With r2SCAN meta-GGA, we obtain for orthorhombic O3ScY (Pnma) a clamped-ion permittivity ε_∞ computed with the r2SCAN functional of 4.35. Calculations on tetragonal AlF5K2 (P4/mmm) with r2SCAN meta-GGA yield a clamped-ion permittivity ε_∞ computed with the r2SCAN functional of 1.83. With r2SCAN meta-GGA, we obtain for hexagonal O2Sc2Se (P63/mmc) a clamped-ion permittivity ε_∞ computed with the r2SCAN functional of 6.43. With r2SCAN meta-GGA, we obtain for orthorhombic AlCNSi (Pmc21) a clamped-ion permittivity ε_∞ computed with the r2SCAN functional of 5.41. Calculations on tetragonal Ga4GeSb2Te (I-42m) with r2SCAN meta-GGA yield a clamped-ion permittivity ε_∞ computed with the r2SCAN functional of 14.84. With r2SCAN meta-GGA, we obtain for monoclinic CdTe3Zn2 (Cc) a clamped-ion permittivity ε_∞ computed with the r2SCAN functional of 7.79. Calculations on monoclinic Br3NdY (C2/m) with r2SCAN meta-GGA yield a clamped-ion permittivity ε_∞ computed with the r2SCAN functional of 7.41. With r2SCAN meta-GGA, we obtain for chalcopyrite AgGaS2 a clamped-ion permittivity ε_∞ computed with the r2SCAN functional of 6.24. Measurements on it find an electronic permittivity of 5.7 (chalcopyrite). With r2SCAN meta-GGA, we obtain for CuCdAlTe3 (Cm) a clamped-ion permittivity ε_∞ computed with the r2SCAN functional of 8.44. With r2SCAN meta-GGA, we obtain for rhombohedral S2Sn (R-3m) a clamped-ion permittivity ε_∞ computed with the r2SCAN functional of 6.69. As measured, S2Sn (P-3m1) has an electronic permittivity of 7.6 (in the basal plane). With r2SCAN meta-GGA, we obtain for cubic K2O3Sn2 a clamped-ion permittivity ε_∞ computed with the r2SCAN functional of 4.73. With r2SCAN meta-GGA, we obtain for monoclinic O3Rb2Zn2 (P21/c) a clamped-ion permittivity ε_∞ computed with the r2SCAN functional of 3.76. With r2SCAN meta-GGA, we obtain for monoclinic AlCa3N3 (P21/c) a clamped-ion permittivity ε_∞ computed with the r2SCAN functional of 5.27. With r2SCAN meta-GGA, we obtain for α-O5TiY2 a clamped-ion permittivity ε_∞ computed with the r2SCAN functional of 4.14. With r2SCAN meta-GGA, we obtain for orthorhombic InSe6Y3 (Cmc21) a clamped-ion permittivity ε_∞ computed with the r2SCAN functional of 7.12. Calculations on orthorhombic Nd4O4Se3 (Amm2) with r2SCAN meta-GGA yield a clamped-ion permittivity ε_∞ computed with the r2SCAN functional of 7.41. With r2SCAN meta-GGA, we obtain for monoclinic O5SbTa (C2/c) a clamped-ion permittivity ε_∞ computed with the r2SCAN functional of 4.48. With r2SCAN meta-GGA, we obtain for monoclinic PSb3Sn2Zn2 (C2) a clamped-ion permittivity ε_∞ computed with the r2SCAN functional of 16.37. Calculations on tetragonal Ga2GeSe (I-42d) with r2SCAN meta-GGA yield a clamped-ion permittivity ε_∞ computed with the r2SCAN functional of 12.28. Calculations on ZrAuIn (F-43m) with r2SCAN meta-GGA yield a clamped-ion permittivity ε_∞ computed with the r2SCAN functional of 20.70. Calculations on orthorhombic CaGe4O12Y2 (Cmme) with r2SCAN meta-GGA yield a clamped-ion permittivity ε_∞ computed with the r2SCAN functional of 3.29. Calculations on tetragonal Ca2OP2Sr2 (I4/mmm) with r2SCAN meta-GGA yield a clamped-ion permittivity ε_∞ computed with the r2SCAN functional of 6.38. Calculations on NbVO5 (P4/nmm) with r2SCAN meta-GGA yield a clamped-ion permittivity ε_∞ computed with the r2SCAN functional of 5.00. With r2SCAN meta-GGA, we obtain for BiGaO3 (Pcca) a clamped-ion permittivity ε_∞ computed with the r2SCAN functional of 4.77. Calculations on monoclinic FMoNb15O40 (C2) with r2SCAN meta-GGA yield a clamped-ion permittivity ε_∞ computed with the r2SCAN functional of 5.13. With r2SCAN meta-GGA, we obtain for Ba5In4Te4S7 (Imm2) a clamped-ion permittivity ε_∞ computed with the r2SCAN functional of 5.89. Calculations on Sn3WO6 (R3) with r2SCAN meta-GGA yield a clamped-ion permittivity ε_∞ computed with the r2SCAN functional of 6.23. With r2SCAN meta-GGA, we obtain for monoclinic FOSc (P21/c) a clamped-ion permittivity ε_∞ computed with the r2SCAN functional of 3.51. Calculations on delafossite CuNdO2 with r2SCAN meta-GGA yield a clamped-ion permittivity ε_∞ computed with the r2SCAN functional of 4.64. With r2SCAN meta-GGA, we obtain for monoclinic O7Ti2Tl2 (C2/m) a clamped-ion permittivity ε_∞ computed with the r2SCAN functional of 4.92. With r2SCAN meta-GGA, we obtain for BaY2ZnO5 (I4/mcm) a clamped-ion permittivity ε_∞ computed with the r2SCAN functional of 4.29. Calculations on monoclinic O6SrTa2 (C2/c) with r2SCAN meta-GGA yield a clamped-ion permittivity ε_∞ computed with the r2SCAN functional of 4.36.